First-principles data

| formula | space group | case | lab value | functional | remark | calculated Eg (direct) [eV] |
|---|---|---|---|---|---|---|
| 4H-ZnS | P63mc | started as P63mc (form 1) | band gap 3.85 eV (4H) | RPBE | - | 2.312 |
| GeBiSbTe4 | R3m | - | GeBiSbTe4 (trigonal, R-3m): band gap 0.2 eV | LDA | - | 0.233 |
| SnTiHf2O8 | Immm | +0.75% [010] uniaxial strain | - | rSCAN | - | 2.331 |
| CdSbAlS4 | I-4 | under an applied pressure of 3 GPa | - | PBEsol | doubtful: the gap is so narrow that the bands may be crossed or inverted | 1.146 |
| MgPbSeTe | P3m1 | - | - | r2SCAN+rVV10 | - | 1.946 |
| ordered InSe0.5S0.5 | Pmn21 | - | - | HSE06@PBE | - | 2.159 |
| wurtzite cadmium(II) selenide | P63mc | +3% [0001] uniaxial strain | unstrained CdSe (hexagonal, P63mc): band gap 1.74 eV | HSE06@PBE | - | 1.326 |
| ordered Mg0.5Zn0.5F2 | I41/amd | under an applied pressure of 7.5 GPa | - | HSE06@PBE | - | 6.944 |
| ordered LiGa0.5In0.5O2 | C2/m | - | - | PBEsol | - | 3.045 |
| ordered Sn0.5Si0.5O2 | P21 | under an applied pressure of 6 GPa | - | HSE06@PBE | - | 4.336 |
| InSe | Pnnm | - | InSe (hexagonal layered): smallest direct gap 1.4 eV | PBEsol | - | 1.015 |
| CdZn5O6 | Cm | - | - | HSE06 | - | 2.034 |
| ZrPbLa2O6 | R32 | - | - | PBE | - | 1.796 |
| cubic lanthanum aluminium oxide | - | under biaxial strain of +1% in the (111) plane | unstrained LaAlO3 (perovskite, R-3c): band gap 5.6 eV | GW (G0W0@PBE) | - | 4.863 |
| Cd6Se5Te | R3 | +2% [0001] uniaxial strain | - | PBE0@PBE | - | 2.027 |
| In7BP6As2 | Pm | - | - | HSE06@PBE | - | 0.859 |
| α-trisilicon tetranitride | - | (11-20)-plane biaxial strain: +1%, cell clamped out of plane | unstrained Si3N4 (P31c): optical gap 5.6 eV (powder, diffuse reflectance edge) | RPBE | - | 4.832 |
| rock-salt strontium monoxide | Fm-3m | under an applied pressure of 2 GPa | SrO (Fm-3m): smallest direct gap 5.79 eV (at X, at an unstated temperature, by optical measurements, on a single crystal) | PBEsol | - | 3.290 |
| ordered Ga0.5Al0.5N | P3m1 | under biaxial strain of -2.4% in the (0001) plane | - | HSE06@PBE | - | 3.954 |
| TaZrCaKO6 | F-43m | - | - | HSE06 | - | 4.266 |
| ordered Hf0.5Zr0.5GeO4 | C2/m | - | - | r2SCAN | - | 2.676 |
| SiSn | Cm | +2% biaxial strain in the (001) plane | - | PBE0 | doubtful: the step to a band edge, which was taken from another method's bands, may not hold here | 1.171 |
| CuNa2LiS2 | P-6m2 | - | - | AM05 | - | 0.618 |
| calcium titanium trioxide | P4mm | - | CaTiO3 (orthorhombic perovskite, Pnma): smallest direct gap 3.5 eV (Gamma-Gamma, approximate) | AM05 | - | 2.779 |